Calculations on the BaSrZn2O2S2 (010) surface [Amm2, no. 38] (slab thickness = 9.6 Å) with HSEsol yield a computed minimum direct band gap of 3.125 eV. Calculations on CsRbPtCl6 [F-43m] with GGA-PBEsol yield a computed minimum direct band gap of 1.908 eV. With HSE06@PBE, we obtain for the Al2CO (11-20) surface [P-6m2, no. 187] (slab thickness = 6.9 Å) a computed minimum direct band gap of 3.631 eV. With GGA-PBE, we obtain for the (001) surface of BaLa2ZrO6 [P21/c] (9.0 Å film) a computed minimum direct band gap of 2.818 eV. Calculations on the (10-11) surface of ilmenite-type LiNbO3 [R-3] (13.0 Å film) with HSE06@PBE yield a computed minimum direct band gap of 5.582 eV. Measurements on bulk LiNbO3 (R3c) find a smallest direct gap of 4.3 eV (single crystal, 298 K, direct transition). Calculations on the wurtzite AlP (10-10) surface [P63mc, no. 186] (slab thickness = 10.0 Å) with HSE06@PBE yield a computed minimum direct band gap of 2.727 eV. Measurements on bulk AlP (phase not stated) find a smallest direct gap of 3.62 eV (77 K). With GLLB-SC, we obtain for β-GaN a computed minimum direct band gap of 2.996 eV. Experimentally, it has a band gap of 3.23 eV (zincblende, 298 K). With DFT-LDA, we obtain for the (10-10) surface of Ge3Si [P63mc] (10.2 Å film, hydrogen-capped) a computed minimum direct band gap of 0.747 eV. Calculations on the hafnium tin oxide HfSnO4 [Pnc2, no. 30] with GGA-PBE yield a computed minimum direct band gap of 2.843 eV. With SCAN, we obtain for the vacancy-ordered double perovskite Cs2TeI6 (111) surface (slab thickness = 13.4 Å) a computed minimum direct band gap of 1.738 eV. Calculations on the fluorite CdF2 (110) surface (slab thickness = 3.8 Å) with r2SCAN+D3(BJ) yield a computed minimum direct band gap of 4.098 eV. Measurements on bulk CdF2 (Fm-3m) find a smallest direct gap of 8.7 eV. Calculations on an isolated sheet of SnGeSeTe [Pm, no. 6] (2-layer) with r²SCAN yield a computed minimum direct band gap of 0.523 eV.